Simulation summary

r2SCAN gives LiMg3 (space group Fm-3m) a formation energy of -0.03 eV atom⁻¹. r2SCAN+rVV10 predicts that orthorhombic inverse perovskite Ca3SiO (space group Pnma) has a formation energy of -1.68 eV atom⁻¹. r2SCAN+rVV10 gives Ba3Ir4Sn4 (space group I-43m) a net spin moment of 0.00 μB/atom. r2SCAN gives Ti6Ga2C5 (space group P-3m1) a ρ_calc of 5.19 g/cm³, an energy relative to competing phases of 17 meV per atom, a cohesive energy of 6.39 eV atom⁻¹ and a density of states at the Fermi energy of 0.28 per eV per atom. r2SCAN predicts that tin monoxide (SnO) (space group P2_13) has a volume per atom of 18.1 Å³ per atom. In experiments on SnO (P4/nmm), the volume is 18.13 Å³/atom (296 K, diffraction). G0W0@r2SCAN gives orthorhombic germanium monosulfide a calculated E_g^G₀W₀ of 1.86 eV. Experiment gives it a band gap of 1.6 eV. VASP (PBEsol) gives 10^15.1 cm⁻³ Ga-doped germanium grown at a temperature of 600 °C (remark: an upper limit) a log10(compensating charge concentration [cm^-3]) of 12. HSE06 predicts that lithium scandium bromide (Li3ScBr6) (space group C2) has a volume per atom of 25.6 Å³ per atom.